Simulation summary

According to r2SCAN, MgNa₂GeTe₄ (I4̄2m, No. 121) has a shear modulus G of 6 GPa and an elastic modulus (E) of 17 GPa.

At the r2SCAN level, Sc4TaN5 (P63/mmc) shows a shear modulus G of 185 GPa and an elastic modulus (E) of 443 GPa.

At the r2SCAN level, NdNiSn (Pnma) shows a shear modulus G of 35 GPa and an elastic modulus (E) of 92 GPa.

At the r2SCAN level, AuY₅Te₄ (P1̄, No. 2) shows a shear modulus G of 34 GPa and an elastic modulus (E) of 84 GPa.

According to r2SCAN, Ti5Al11 (I-4m2) has a shear modulus G of 87 GPa and an elastic modulus (E) of 210 GPa.

According to r2SCAN, Bi₂Fe (I4/mcm, No. 140) has a shear modulus G of 19 GPa and an elastic modulus (E) of 52 GPa.

At the PBEsol level, Zr₃C₂ (R3̄m, No. 166) shows a shear modulus G of 81 GPa and an elastic modulus (E) of 205 GPa.

According to r2SCAN, matlockite-type BaBrF (P4/nmm) has a shear modulus G of 19 GPa and an elastic modulus (E) of 50 GPa.

At the r2SCAN+rVV10 level, InSiSb (P3̄m1, No. 164) shows a shear modulus G of 27 GPa and an elastic modulus (E) of 69 GPa.

According to r2SCAN, Co₂PS₃ (P2₁, No. 4) has a shear modulus G of 96 GPa and an elastic modulus (E) of 232 GPa.

According to r2SCAN+rVV10, SnAu₂Cs₂S₄ (Fddd, No. 70) has a shear modulus G of 9 GPa and an elastic modulus (E) of 23 GPa.

At the r2SCAN level, ZrTi2Ga4 (I4/mmm) shows a shear modulus G of 77 GPa and an elastic modulus (E) of 191 GPa.

According to r2SCAN, AlFeMn (Pnma, No. 62) has a shear modulus G of 72 GPa and an elastic modulus (E) of 181 GPa.

At the r2SCAN+rVV10 level, As₂Se₂S (C2/m, No. 12) shows a shear modulus G of 20 GPa and an elastic modulus (E) of 47 GPa.

According to r2SCAN+rVV10, CO₂ (carbon dioxide) (R3̄c, No. 167) has a shear modulus G of 5 GPa and an elastic modulus (E) of 12 GPa. When CO2 (solid, Pa-3) is measured, the Young's modulus is 13.12 GPa (80 K).

According to r2SCAN+rVV10, W₃TeO₁₂ (P1, No. 1) has a shear modulus G of 80 GPa and an elastic modulus (E) of 173 GPa.

According to r2SCAN, Sn₄Ru₄GdSb₂ (I4̄2m, No. 121) has a shear modulus G of 65 GPa and an elastic modulus (E) of 167 GPa.

According to r2SCAN, Mo₂AgTmO₈ (P4/nnc, No. 126) (NSP calculation) has a shear modulus G of 31.5 GPa and an elastic modulus (E) of 83.3 GPa.

According to r2SCAN, Ti₃Li₅O₈ (R3̄m, No. 166) has a shear modulus G of 84 GPa and an elastic modulus (E) of 207 GPa.

According to r2SCAN, CoGd₂Si₂ (C2/m, No. 12) has a shear modulus G of 61 GPa and an elastic modulus (E) of 149 GPa.

According to r2SCAN+rVV10, ordered Mg₀.₅Hg₀.₅Se (I4̄2d, No. 122) has a shear modulus G of 15 GPa and an elastic modulus (E) of 40 GPa.

According to r2SCAN, Al₆Tc (Cmcm, No. 63) has a shear modulus G of 73.7 GPa and an elastic modulus (E) of 183 GPa.

At the r2SCAN+rVV10 level, BiSb₃Te₆ (R3m, No. 160) shows a shear modulus G of 20 GPa and an elastic modulus (E) of 49 GPa. Experimentally, BiSb3Te6 (alloy, R-3m) has a shear modulus of 20 GPa (ultrasonic pulse-echo). Experimentally, Bi0.5Sb1.5Te3 (alloy, R-3m) has a Young's modulus of 40.1 GPa (polycrystal, mechanically alloyed, spark plasma sintered, nanoindentation).

At the r2SCAN+rVV10 level, ScTe2 (Pnma) shows a shear modulus G of 16 GPa and an elastic modulus (E) of 42 GPa.